First-principles data

[GW (G₀W₀@PBE)] monoclinic ordered GeS0.25Se0.75 (Pm), uniaxial strain ∥ [010]: -2%: calculated band gap = 1.12 eV [experiment: GeS0.25Se0.75 (alloy, Pnma): band gap = 1.27 eV (nanostructure, diffuse reflectance)]
[sX-LDA] monoclinic ordered Al0.25In0.75Br3 (C2), +2.4% biaxial strain parallel to (100), zero out-of-plane strain: calculated band gap = 3.37 eV
[RS-DDH] rhombohedral Mg5PbSSe5 (R3): calculated band gap = 2.57 eV
[M05-2X] orthorhombic CsKMg2BiSb (Aem2): calculated band gap = 2.95 eV
[DFT (LDA)] rhombohedral AuAlSe2 (R-3m): calculated band gap = 0.93 eV
[TM] tetragonal CrPd5Te (P4/mmm): calculated band gap = 0.00 eV
[DFT-PBEsol] monoclinic Ca2Ag2GaSn3 (Cm), under an applied pressure of 0.5 GPa: calculated band gap = 0.00 eV
[GW (G₀W₀@HSE06)] tetragonal CdPb4S5 (I4/mmm), uniaxial strain ∥ [100]: +2%: calculated band gap = 1.26 eV
[hybrid DFT (HSE06)] tetragonal UNi2Ge2 (I4/mmm), ε_biax = +2% in the (100) plane: calculated band gap = 0.00 eV [experiment: unstrained UNi2Ge2 (ThCr2Si2 type, I4/mmm): band gap = 0 eV (a metal, no gap)]
[HISS] tetragonal Sr3Ru2O7, ε_biax = -1% in the (110) plane: calculated band gap = 0.00 eV
[hybrid DFT (HSE06)] infinite-layer nickelate GdNiO2, under an applied pressure of 8 GPa: calculated band gap = 0.00 eV
[MS2] Sc2LiAgS4 (Ima2), on the lattice of Sc2LiAgSe4: calculated band gap = 1.39 eV
[r2SCAN+SOC] tetragonal Ba3CaTi4O10 (I4/mmm): calculated band gap = 0.00 eV
[hybrid DFT (HSE06)] orthorhombic ordered Sn0.5Si0.5C3 (Amm2), uniaxial strain ∥ [010]: -1%: calculated band gap = 0.00 eV
[DFT (r2SCAN)] La3CuSnS7 (P63): calculated band gap = 2.11 eV
[HSEsol] WPd3Rh5 (Imm2): calculated band gap = 0.00 eV
[hybrid DFT (HSE06)] hexagonal RuCo7 (P-6m2): calculated band gap = 0.00 eV
[SCAN0] monoclinic BiSbTe2Se2 (Cm): calculated band gap = 1.47 eV
[DFT-PBEsol] orthorhombic MgCdHg2Se4 (Amm2) (remark: doubtful: the gap is so narrow that the bands may be crossed or inverted): calculated band gap = 0.10 eV
[hybrid DFT (HSE06)] HfTiO4 (P-421m), +1.6% biaxial strain in the (001) plane: calculated band gap = 3.94 eV [experiment: HfTiO4 (orthorhombic, Pbcn): optical gap = 3.42 eV (film, annealed, indirect allowed transition, XPS Hf:Ti 0.38:0.62, optical absorption)]
[sX-LDA] trigonal Sr2ZnO3 (P-3m1): calculated band gap = 4.30 eV
[DFT (LDA)] monoclinic MgCd2Sn2O5 (Cm), at the lattice parameters of MgCd2Zn2O5: calculated band gap = 0.00 eV
[revTPSS] monoclinic ZrTiGeSi3 (C2), uniaxial strain ∥ [001]: +1.2%: calculated band gap = 0.00 eV
[evGW0@r2SCAN] monoclinic Mg2CdZnTe4 (Cm), uniaxial strain ∥ [001]: -1.5%: calculated band gap = 2.75 eV